Simulation summary

[GGA-PBE] monoclinic Li2ZrO3 (C2/c): density ρ = 4.08 g/cm³, decomposition energy (negative if stable) = 7 meV per atom, cohesive energy of the solid = 5.86 eV per atom; vs experimental value: density 4.15 g/cm³
[GGA-PBEsol] U2MnO6 (Immm, orthorhombic): calculated Eg = 0.00 eV
[r²SCAN] Cu5Rb2S6 (P-4m2, tetragonal): average volume per atom = 20.6 A^3/atom
[HSE] As4Te3 (R-3m, rhombohedral): Eg (HSE06) = 0.00 eV
[HISS] HfYF7 (Ama2, orthorhombic): HISS-predicted energy gap = 10.35 eV, calculated HISS minimum direct gap minus fundamental gap = 0.00 eV
[r2SCAN+rVV10] SnMn2Ba2As4 (P-4m2, tetragonal): energy by which FM order is favored over the best competing order = -458 meV per magnetic atom
[PBE+U] VMn2O5 (C2/c, monoclinic): density ρ = 3.87 g/cm³
[r²SCAN] ScRh4Al3 (Im-3m): density ρ = 7.98 g/cm³, decomposition energy (negative if stable) = 17 meV per atom, cohesive energy of the solid = 5.72 eV per atom, DOS(EF) = 0.22 per eV per atom
[r2SCANh] γ-LiBO2: average volume per atom = 7.1 A^3/atom; vs experimental value: LiBO2 (P21/c): volume 9.26 Å³/atom (diffraction)
[r²SCAN] cubic GdH3: shear modulus μ = 40 GPa, modulus of elasticity = 105 GPa
[r²SCAN] orthorhombic Ni2Si: average volume per atom = 10.7 A^3/atom; vs experimental value: volume 10.87 Å³/atom (diffraction)
[r²SCAN] AlNi4FeMn2 (P4/mmm, tetragonal): calculated Eg = 0.00 eV
[r2SCAN+U, with Eu²⁺ and U = 5 eV] cubic perovskite EuLiH3, U: 5, valence: 2: top of the occupied 4f states (r2SCAN+U) = -1.4 eV, energy position of the first unoccupied 4f state from r²SCAN+U = 8.8 eV
[rev-vdW-DF2] TaPd2S4 (P4/mmm, tetragonal): magnetic moment = 0.00 μB/atom
[r²SCAN] FeMgH4 (Cmcm, orthorhombic): density ρ = 3.32 g/cm³, decomposition energy (negative if stable) = 141 meV per atom, cohesive energy of the solid = 2.72 eV per atom
[GGA-PBE] FeTiSi (Ima2, orthorhombic): magnetic moment = 0.05 μB/atom
[r2SCAN+rVV10] AgYbSb (Pnma, orthorhombic): density ρ = 9.36 g/cm³, decomposition energy (negative if stable) = -19 meV per atom, cohesive energy of the solid = 3.51 eV per atom, DOS(EF) = 0.34 per eV per atom
[r2SCAN+rVV10] AlSbI6 (C2/m, monoclinic): formation energy from the elements = -0.55 eV per atom
[r2SCAN+rVV10] Li2PdF6 (Pnnm): density ρ = 4.14 g/cm³, cohesive energy of the solid = 3.77 eV per atom; vs experimental value: Li2PdF6 (Na2SnF6 type, P42/mnm): density 4.02 g/cm³ (X-ray)
[r²SCAN] ZrMnO3 (R3c, rhombohedral): density ρ = 5.32 g/cm³, decomposition energy (negative if stable) = 42 meV per atom, cohesive energy of the solid = 6.45 eV per atom
[r2SCAN+U fit to orders] MnMg2O3 (P2/c, monoclinic), transition: Néel: paramagnetic Curie temperature θp by total-energy mapping of magnetic orders = -279 K
[r²SCAN] Cd5B3O9F (Cm, monoclinic): average volume per atom = 12.0 A^3/atom; vs experimental value: volume 12.13 Å³/atom (293 K, diffraction)
[r²SCAN] SrEuH2F6 (P4mm, tetragonal): formation energy from the elements = -3.17 eV per atom
[r2SCAN+U] Fe2Co3Ca3O12 (I4_1/acd, tetragonal): density ρ = 4.39 g/cm³, decomposition energy (negative if stable) = 80 meV per atom
[r²SCAN] Na5Mn5P4N (C2/m): formation energy from the elements = -0.62 eV per atom
[GGA-PBE] cubic TaKO3: magnetic moment = 0.00 μB/atom
[optB86b-vdW] CdAgTi2 (P4/mmm, tetragonal) (remark: the magnetic order is undecided): maximum local magnetic moment = 0.09 Bohr magnetons, net magnetization = 0.04 T, abs((N_↑ − N_↓)/(N_↑ + N_↓)) at EF = 3 %, energy by which FM order is favored over the best competing order = 0.0 meV per magnetic atom
[r²SCAN] Ti4Tl2O9 (C2/m, monoclinic): density ρ = 5.88 g/cm³, decomposition energy (negative if stable) = 1 meV per atom, cohesive energy of the solid = 6.07 eV per atom
[LDA] K5As2O4N9 (P1, triclinic): density ρ = 2.74 g/cm³
[r2SCAN+rVV10] K2MnSe2 (Ibam): average volume per atom = 29.3 A^3/atom; vs experimental value: volume 30.44 Å³/atom (diffraction)
[GGA-PBE] MoVGaO7 (Pm, monoclinic): magnetic moment = 0.00 μB/atom
[HSE] Fe8K3F24 (C2, monoclinic): Eg (HSE06) = 0.93 eV